DFT results

GGA-PBEsol run on delta-tungsten mononitride [P-6m2], +1% biaxial strain in the (0001) plane finished: atomic volume = 10 Å^3/atom; vs measured: unstrained WN (P-6m2): volume 10.23 Å³/atom (diffraction)
r²SCAN run on BaSrHfPbO6 [F-43m] finished: atomic volume = 15 Å^3/atom
r2SCAN+rVV10 run on WZ aluminum arsenide finished: lowest q = 0 optical phonon frequency ν_opt (minus sign if imaginary) = 75.48 1/cm
r2SCAN+rVV10 run on SnZn2O3 [Cm] finished: calculated lowest direct band-gap energy E_dir = 1.659 eV
PBE+U run on EuNi2Bi2 [P4/nmm] finished: lattice constant a = 4.695 angstrom, c = 10.36 angstrom
GGA-PBE run on titanium orthosilicate [I4_1md], -1.5% biaxial strain in the (100) plane finished: c = 5.660 angstrom, density = 4.240 g/cm^3, mean nearest-neighbour (NN) spacing = 1.791 angstrom, shortest O–X distance (X in the first shell) = 1.731 angstrom, longest O bond length in the first coordination shell = 1.969 angstrom, relative change in the (100) interplanar spacing = 0.698 %
GGA-PBE run on Ta2VSi6 [C222], -3% biaxial strain in the (001) plane finished: lattice constant a = 4.575 angstrom, b-axis lattice constant = 8.027 angstrom, c = 6.613 angstrom, density = 7.950 g/cm^3, mean nearest-neighbour (NN) spacing = 2.537 angstrom, shortest Si–X distance (X in the first shell) = 2.517 angstrom
PET-OMAD-S (machine-learned potential) run on TiTaNbRu3 [Amm2], -3.6% biaxial strain in the (010) plane finished: atomic volume = 14 Å^3/atom
DFT-LDA run on Au4CoIn2Sn [Pmm2] (remark: doubtful: it includes the strain energy of another functional's geometry) finished: formation energy per atom = 0.0 eV/atom
RPBE run on Cd3AlGaSnO8 [Cm], +2% biaxial strain in the (010) plane finished: calculated band-gap energy = 0.6 eV
r²SCAN run on SrSiAs [R3] finished: electronic DOS in a window of about ±0.4 eV centered on the Fermi energy = 0.393 states/eV per atom
optB88-vdW run on Nb2Mo2SSe7 [P3m1], -1% biaxial strain in the (0001) plane finished: electronic DOS in a window of about ±0.4 eV centered on the Fermi energy = 0.392 states/eV per atom
GGA-PBE run on MgLiBi [F-43m] finished: B0 = 33 GPa
r²SCAN run on Ge2Bi2S5, 2D slab finished: calculated band-gap energy = 0.9 eV
GGA-PBEsol run on Rh2O3(II)-type indium(III) oxide finished: lattice constant a = 7.977 angstrom, b-axis lattice constant = 5.528 angstrom, c = 5.615 angstrom, density = 7.448 g/cm^3, mean nearest-neighbour (NN) spacing = 2.146 angstrom; vs measured: a = 7.929, b = 5.482, c = 5.59 Å (powder, on the paper's own axes); In2O3 (bcc, Ia-3): density 7.18 g/cm³
r²SCAN run on Pb2CGe [P-6m2] finished: electronic DOS in a window of about ±0.2 eV centered on the Fermi energy = 0.819 states/eV per atom